Simulation summary

DFT (LDA) run on Ti₃NbCu₂ (P4/mmm, No. 123), lattice fixed to that of Ti₃NbPd₂ finished: density of states within about 0.2 eV of the Fermi energy = 1.459 states/eV per atom, spin polarization ratio near the Fermi energy = 4.34 %, largest local magnetic moment (spin contribution) = 0.481 μ_B
DFT (LDA) run on antiperovskite Mg3NAs (Pm-3m) finished: calculated Eg^dir = 1.572 eV
DFT (r2SCAN) run on Al₂Si₂S₃O₃ (P1, No. 1) finished: formation energy from the elements = -1.8 eV/atom
DFT (r2SCAN) run on ZrMo₃CN₃ (P3m1, No. 156) finished: ρ = 8.448 g/cc, mean nearest-neighbor separation = 2.183 Å, a = 2.925 Å, unit-cell parameter c = 11.49 Å, mean Zr-site bond distance (CN = 6) = 2.308 Å
DFT (PBEsol) run on SrTaNO₂ (I4cm, No. 108) finished: hole effective mass mh* harmonically averaged over directions = 0.485 m_e, isotropic shear modulus μ (Hill approximation) = 104.8 GPa, Hill Young's modulus EH = 256.3 GPa, elastic stiffness coefficient c11 = 305.4 GPa, elastic stiffness coefficient c12 = 94.33 GPa, elastic stiffness coefficient c13 = 97.04 GPa
SCAN+rVV10 run on B4PAs2Sb (Pmm2), +1% biaxial strain in the (100) plane, other dimensions held finished: calculated bandgap = 0.8 eV
SevenNet-l3i5 (machine-learned potential) run on TiTa7 (P4/mmm) (remark: without LO-TO splitting) finished: highest optical phonon frequency at Γ = 185 cm⁻¹
MACE-MPA-0 (machine-learned potential) run on RhCu₄ (I4/m, No. 87) finished: B0 = 152 GPa
DFT (PBEsol) run on Mg₂Pb₂SnS₅ (R3m, No. 160), under 3 GPa pressure finished: mean atomic volume = 21 Å³/atom
GW (G0W0@r²SCAN) run on CsRbGeBr4 (I4mm) finished: calculated Eg^dir = 2.271 eV
hybrid DFT (HSE06) run on Ba3BrCl5 (Amm2) (remark: doubtful: it includes the strain energy of another functional's geometry) finished: formation energy from the elements = -2.7 eV/atom
PET-OMat-S (machine-learned potential) run on Ca₄As₂HI (R3̄m, No. 166) finished: lowest zone-center optical phonon frequency (negative if imaginary) = 46.39 cm⁻¹
DFT (LDA) run on Ba₂SrO₃ (P3̄m1, No. 164) finished: formation energy from the elements = -2.9 eV/atom
PET-OMAD-S (machine-learned potential) run on CsAgS (P63/mmc) (remark: without LO-TO splitting) finished: highest optical phonon frequency at Γ = 206 cm⁻¹
DFT (r2SCAN) run on CsRb2I3 (P-3m1) finished: me* = 0.35 m_e
AK13 run on Na₂ScInI₆ (R3, No. 146) finished: ⟨ε∞⟩ = 3.893, polarization-averaged long-wavelength refractive index = 1.973
revPBE0 run on CaMgGe (Pnma, No. 62) finished: calculated bandgap = 0.9 eV
DFT (LDA) run on CoPt (P4/nmm, No. 129) finished: formation energy from the elements = 0.0 eV/atom [experiment: CoPt (P4/mmm): formation enthalpy -0.13 eV/atom (thermochemical compilation)]
MS2 run on PbGeP₂ (I4̄2d, No. 122) (remark: doubtful: it includes the strain energy of another functional's geometry) finished: formation energy from the elements = 0.1 eV/atom
hybrid DFT (HSE06) run on CdGaSbS (R3m, No. 160), -2.4% biaxial strain parallel to (112̄0), zero out-of-plane strain finished: calculated bandgap = 1.0 eV
DFT (r2SCAN) run on LiNaCl2 (I-42d) (remark: without LO-TO splitting) finished: highest optical phonon frequency at Γ = 348 cm⁻¹
DFT (PBEsol) run on Hf₃Ru₂Ir (P4/mmm, No. 123) finished: density of states within about 0.2 eV of the Fermi energy = 0.502 states/eV per atom, direction-averaged Drude plasma frequency = 4.667 eV, ħω_p,ab = 4.954 eV, intraband plasma frequency ωp (E ∥ c) = 4.032 eV, direction-averaged ρλ = 13.45 10⁻¹⁶ Ω m², product of resistivity and electron mean free path in the ab plane = 11.77 10⁻¹⁶ Ω m²
PET-MAD-S 1.6 (machine-learned potential) run on Fr₂WOCl₅ (I4mm, No. 107), biaxial ε∥ = +2%, (001) plane (remark: without LO-TO splitting) finished: highest optical phonon frequency at Γ = 970 cm⁻¹
DFT (PBEsol) run on LiCu₂Si (Fm3̄m, No. 225) finished: mean atomic volume = 11 Å³/atom [experiment: volume 12.04 Å³/atom (diffraction)]
r²SCAN+rVV10 run on BeAl₂TeSe₃ (P1, No. 1) (remark: doubtful) finished: hole effective mass mh* harmonically averaged over directions = 0.765 m_e
HSE12 run on MoSi2-type Au₂Al (I4/mmm, No. 139), +1% biaxial strain parallel to (001), zero out-of-plane strain finished: lowest zone-center optical phonon frequency (negative if imaginary) = 83.86 cm⁻¹
DFT (r2SCAN) run on VMoF₆ (R3̄, No. 148) (remark: doubtful) finished: me* = 2.44 m_e
r²SCAN+rVV10 run on Pb₂Hg₂SeTe₃ (R3̄m, No. 166) finished: calculated bandgap = 0.0 eV
DFT (r2SCAN) run on RbCs₂P (Fm3̄m, No. 225) finished: me* = 0.21 m_e
DFT (r2SCAN) run on rock-salt indium mononitride (Fm3̄m, No. 225), biaxial ε∥ = -0.8%, (110) plane (remark: without LO-TO splitting) finished: highest optical phonon frequency at Γ = 311 cm⁻¹ [experiment: InN (F-43m): highest zone-centre phonon 457 cm⁻¹ (film, Raman scattering)]
TM run on Ag2ZnSiS2Te2 (C2) finished: mean atomic volume = 24 Å³/atom
DFT (PBEsol) run on In2Ga3BN6 (Pmm2) finished: me* = 0.13 m_e